First-principles data

r2SCAN+rVV10 run on MoCd8As15 (space group P1) finished: V/N = 25 Å3/atom
r2SCAN run on Y7Li3Ge2S8 (space group P1) finished: V/N = 22 Å3/atom
r2SCAN+rVV10 run on In2S3 (space group Ia-3) finished: V/N = 23 Å3/atom [lab value: In2S3 (R-3c): volume = 21.83 Å³/atom (diffraction)]
r2SCAN run on InTiPd2 (space group Fm-3m) finished: V/N = 16 Å3/atom
r2SCAN+rVV10 run on SnBa2S4 (space group P21/c) finished: V/N = 29 Å3/atom [lab value: SnBa2S4 (Pna21): volume = 29.54 Å³/atom (diffraction)]
r2SCANh run on Ti8SbSi15O47F (space group P1) finished: V/N = 12 Å3/atom
r2SCAN+rVV10 run on K2AsP2 (space group Fmmm) finished: V/N = 29 Å3/atom
r2SCAN+rVV10 run on MoSi6PSe8S8 (space group P1) finished: V/N = 25 Å3/atom
r2SCAN run on Al3CuSi2O10 (space group Pca21) finished: V/N = 11 Å3/atom
r2SCAN run on SnW3Ta2 (space group P4/nmm) finished: V/N = 18 Å3/atom
r2SCAN run on fcc Fe (space group Fm-3m) finished: V/N = 12 Å3/atom [lab value: volume = 11.89 Å³/atom (diffraction)]
r2SCAN run on CdPm29N29S (space group P4/m) finished: V/N = 17 Å3/atom